At the MS0 level, rhombohedral nickel oxide NiO (R-3m, No. 166) (-1.5% uniaxial strain along [11-20]) shows a maximum spin magnetic moment on a single atom of 1.598 μB. When unstrained NiO (NaCl type, rhombohedrally distorted, R-3m) is measured, the ordered moment is 1.8 μB (for Ni).

At the r2SCAN+D3(BJ) level, hexagonal CeHI2 (P6_3/mmc, No. 194) shows a maximum spin magnetic moment on a single atom of 0.975 μB.

At the BEEF-vdW level, tetragonal silver nickel aluminum oxide AgNi2AlO4 (I-42m, No. 121) shows a maximum spin magnetic moment on a single atom of 1.519 μB.

At the AM05 level, triclinic copper tin fluoride CuSnF6 (P-1, No. 2) (remark: doubtful) shows a maximum spin magnetic moment on a single atom of 0.727 μB.

According to r²SCAN, TiMnRhGe (F-43m) (on the lattice of TiMnRhSn) (remark: doubtful) has a maximum spin magnetic moment on a single atom of 3.434 μB.

At the r2SCAN+D4 level, triclinic CuC2N2Se2 (P-1, No. 2) shows a maximum spin magnetic moment on a single atom of 0.495 μB.

According to r2SCAN+D3(BJ)-ATM, rhombohedral francium osmium fluoride FrOsF6 (R-3m, No. 166) (-2% biaxial strain in the (10-10) plane) has a maximum spin magnetic moment on a single atom of 1.671 μB, a total energy per atom referenced to zero strain of 1.761 meV/atom and an average in-plane stress (σxx + σyy)/2 (tensile > 0) of -0.758 GPa.

At the PBEsol+SOC level, Mg3Mn2HgTe6 (P3m1) (remark: not the ground state) shows a maximum spin magnetic moment on a single atom of 4.317 μB and a maximum absolute local orbital moment of 0.023 μB.

At the HISS level, hexagonal molybdenum vanadium selenide MoVSe4 (P-6m2, No. 187) (on the lattice of MoVS4) shows a maximum spin magnetic moment on a single atom of 1.309 μB.

At the r²SCAN level, wolframite-type NiMoO4 (-1.2% uniaxial strain along [100]) (remark: not the ground state) shows a maximum spin magnetic moment on a single atom of 1.645 μB, a total energy per atom referenced to zero strain of 0.770 meV/atom and a uniaxial stress (tension positive) of -1.953 GPa. Experiment gives unstrained NiMoO4 (C2/m) an ordered moment of 1.45 μB (for Ni, 1.5 K, neutron powder diffraction).

According to LDA+U, trigonal barium indium iron fluoride BaInFeF6 (P3m1, No. 156) has a maximum spin magnetic moment on a single atom of 4.256 μB.

At the vdW-DF2 level, monoclinic nickel tungsten oxide NiWO4 (P2/c, No. 13) (+3% biaxial strain in the (100) plane) (remark: not the ground state) shows a maximum spin magnetic moment on a single atom of 1.579 μB, a total energy per atom referenced to zero strain of 15.27 meV/atom and an average in-plane stress (σxx + σyy)/2 (tensile > 0) of 7.147 GPa. Experimentally, unstrained NiWO4 (P2/c) has an ordered moment of 2.25 μB (single crystal, for Ni, single-crystal neutron diffraction).